According to vdW-DF2, BiSbS$_2$Te in No. 10 has a volume of 31.6 Å³ per atom.

According to PET-MAD-S 1.6 (machine-learned potential), RbScTeSe in No. 1 has a volume of 30.9 Å³ per atom.

According to PET-OMAD-S+D3(BJ) (machine-learned potential), ordered HgBr$_{1.5}$I$_{0.5}$ in No. 25 has a volume of 31.8 Å³ per atom.

According to PBEsol+D3(BJ), N (nitrogen) in No. 15 (at 4 GPa) has a volume of 13.9 Å³ per atom.

According to DFT (PBEsol), ordered AlP$_{0.75}$Sb$_{0.25}$ in No. 38 has a volume of 22.5 Å³ per atom.

At the rigid-ion Morse (force field) level, ZnSiO$_3$ (zinc metasilicate) in No. 38 shows a volume of 12.7 Å³ per atom. In experiments on ZnSiO3 (C2/c), the volume is 11.05 Å³/atom (diffraction).

According to DFT-LDA, HfTiTaSn in P4mm has a volume of 18.4 Å³ per atom.

According to DFT-LDA, CaMg2Cd2 in I4/mmm has a volume of 23.9 Å³ per atom.

According to DFT (PBEsol), NbPt2 in I4/mmm has a volume of 15.9 Å³ per atom. Experimentally, NbPt2 (Immm) has a volume of 15.60 Å³/atom (diffraction).

According to r2SCAN meta-GGA, Zr$_4$PdPtSi$_4$ in No. 12 has a volume of 17.0 Å³ per atom.

According to r2SCAN meta-GGA, Fr$_2$CuAgO$_4$ in No. 38 (+1% uniaxial strain along [100]) has a volume of 24.5 Å³ per atom.

At the rev-vdW-DF2 level, In$_3$TePS in No. 156 shows a volume of 24.3 Å³ per atom.

According to WC, ordered ReSTe$_{0.5}$Se$_{0.5}$ in No. 44 has a volume of 19.9 Å³ per atom.

At the PET-OMat-S (machine-learned potential) level, Fe3Ni5 in P2/m shows a volume of 11.1 Å³ per atom.

According to PET-OMat-S (machine-learned potential), SrCaAuAg in No. 216 has a volume of 27.2 Å³ per atom.

At the DFT-LDA level, GaAl$_4$N$_2$P$_3$ in No. 119 (+0.8% biaxial strain in the (001) plane) shows a volume of 15.5 Å³ per atom.